{"formula": "orthorhombic HfSn3O8", "sg": "Cmmm", "case": "under 3 GPa pressure", "xc": "DFT-r2SCAN", "volume [Å³/atom]": 11}
{"formula": "Sc2O3", "sg": "R3m", "measured": "Sc2O3 (cubic, Ia-3): band gap 6.0 eV", "xc": "WC", "calculated smallest direct gap [eV]": 3.549}
{"formula": "cubic LiH (lithium hydride)", "sg": "Fm-3m", "xc": "GW (G₀W₀@LDA)", "calculated smallest direct gap [eV]": 4.644}
{"formula": "orthorhombic Ti2N2O", "sg": "Cmc2_1", "case": "uniaxially strained by -1.5% along [100]", "xc": "DFT-PBE", "volume [Å³/atom]": 17}
{"formula": "hexagonal InAlO3", "sg": "P6_3/mmc", "case": "under 1.5 GPa pressure", "xc": "PBE+D3", "hole mass (harmonic mean over directions) [m_e]": 1.440}
{"formula": "anatase-type zirconia", "sg": "I4_1/amd", "case": "(001) biaxial strain, ε = +2%", "measured": "unstrained ZrO2 (phase not stated): static permittivity 25 (approximate value)", "xc": "DFT-r2SCAN", "static dielectric constant": 18}
{"formula": "Sn3S4Se2", "case": "2D sheet, uniaxially strained in-plane by -0.75%, normal to a shortest lattice vector", "xc": "PBE+D3(BJ)", "electron affinity [eV]": 5.2}
{"formula": "GaTe (gallium telluride)", "case": "2D sheet, at the lattice parameters of GaSe", "xc": "DFT-r2SCAN", "lowest optical phonon at the zone centre (negative if imaginary) [cm⁻¹]": 45.49}
{"formula": "cubic niobium nitride", "measured": "NbN (hexagonal): formation enthalpy -56.8 kcal/mol", "xc": "MS2", "remark": "doubtful: it includes the strain energy of another functional's geometry", "formation energy [eV/atom]": -1.1}
{"formula": "Al3B5As8", "sg": "P3m1", "xc": "PBE+D3(BJ)", "formation energy [eV/atom]": 0.2}
{"formula": "TiSnS4", "sg": "Pc", "case": "+1.2% biaxial strain in the (001) plane", "xc": "DFT-HSE06", "remark": "doubtful: the k-points may have missed a band edge, or a crossing of bands", "calculated band gap [eV]": 0.6}
{"formula": "monoclinic ordered Ta0.75Nb0.25NO", "sg": "Cm", "case": "under biaxial strain of -3% in the (100) plane, other dimensions fixed", "xc": "GLLB-SC", "remark": "doubtful", "electron effective mass [m_e]": 0.75}
{"formula": "tetragonal TlSbTe2 (thallium antimony telluride)", "sg": "P4/mmm", "measured": "TlSbTe2 (R-3m): volume 32.93 Å³/atom (diffraction)", "xc": "PET-OMat-S (machine-learned potential)", "volume [Å³/atom]": 31}
{"formula": "tetragonal ordered Sn0.25Si0.75", "sg": "P-4m2", "xc": "DFT (LDA)", "remark": "doubtful: the gap is so narrow that the bands may be crossed or inverted", "calculated band gap [eV]": 0.1}
{"formula": "cubic Cd2MnWO6", "sg": "Fm-3m", "xc": "PBE+U", "lattice constant a [Å]": 7.998}
{"formula": "hexagonal HfNbC2", "sg": "P-6m2", "xc": "DFT-PBEsol", "density of states within about 0.2 eV of the Fermi level [states/eV per atom]": 0.444}
{"formula": "rhombohedral CrNbN2", "sg": "R-3m", "xc": "DFT-PBEsol", "formation energy [eV/atom]": -0.9}
{"formula": "zinc-blende indium phosphide", "case": "uniaxially strained by +1.6% along [001]", "measured": "unstrained InP (cubic (-43m), F-43m): band gap 1.35 eV", "xc": "PBE0", "calculated band gap [eV]": 1.9}
{"formula": "monoclinic CsH2SbO4", "sg": "P2_1", "case": "(001) biaxial strain, ε = -2.25%", "xc": "DFT-PBE", "remark": "doubtful", "hole mass (harmonic mean over directions) [m_e]": 8.402}
{"formula": "cinnabar (HgS)", "sg": "P3121", "measured": "band gap 2.1 eV (red HgS)", "xc": "BLYP", "calculated band gap [eV]": 0.9}
{"formula": "trigonal ordered SnS0.5Se1.5", "sg": "P-3m1", "case": "(0001) biaxial strain, ε = +0.5%", "xc": "HSE06@PBE", "calculated smallest direct gap [eV]": 1.634}
{"formula": "tetragonal CaMgTe2Se8", "sg": "I-4", "case": "under 2 GPa pressure", "xc": "DFT-PBEsol", "density of states within about 0.4 eV of the Fermi level [states/eV per atom]": 0.447}
{"formula": "tetragonal SnTi3Se8", "sg": "P-4", "xc": "DFT (LDA)", "hole mass (harmonic mean over directions) [m_e]": 1.158}
{"formula": "trigonal ordered Hf0.5Zr0.5S1.5Se0.5", "sg": "P3m1", "case": "+2% uniaxial deformation along [0001], cell otherwise fixed", "xc": "GW (G₀W₀@PBE)", "calculated band gap [eV]": 1.1}